Computed values

| Crystal | Symmetry | Case | Theory | Remark | Result | experiment |
|---|---|---|---|---|---|---|
| AgCu2Sn | P-6m2 | (11-20) surface, 8.1 Å film | r²SCAN | doubtful: the cells may differ in a second way, such as a distortion that only some of them made, so their differences needn't come from the stated change | WF 3.79 eV | - |
| TaAl12 | Im-3, no. 204 | (001)-oriented surface, 3.8 Å thick film | GGA-PBEsol | - | density of states N(E) averaged over approximately EF ± 0.2 eV 0.727 states/eV per atom | - |
| PbCdSSe | P3m1 | (11-20) surface, 4.1 Å film | HSE06@PBE | - | conduction band minimum below the vacuum level 4.14 eV | - |
| wurtzite CdTe | P63mc, no. 186 | (11-20)-oriented surface, 11.6 Å thick film | HSE06@PBE | - | computed VBM–CBM gap 2.03 eV | CdTe (P63mc): band gap = 1.47 eV (film, UV-Vis absorption) |
| ordered In0.5Ga0.25Al0.25Sb | Cm, no. 8 | (010)-oriented surface, 6.8 Å thick film | GGA-PBE | - | ionization energy 4.68 eV | - |
| SnBiSbTe4 | R-3m | - | optB86b-vdW | - | computed minimum vertical band gap 0.379 eV | - |
| KMgBi | P4/nmm, no. 129 | neutral vacant Mg site, 24 atoms per supercell | r²SCAN | doubtful: the moment doesn't fit the electron count, so bands are partly filled on this k-mesh | total spin magnetic moment of the cell 0.846 Bohr magnetons; maximum local spin moment 0.111 Bohr magnetons | - |
| ZnO | - | (110) surface slab, approximately 10 Å thick | GGA-PBE | - | a 3.266 angstrom; cell parameter along the b axis 4.619 angstrom; average nearest-neighbor distance 1.951 angstrom; thickness between the outermost atoms 8.218 angstrom | - |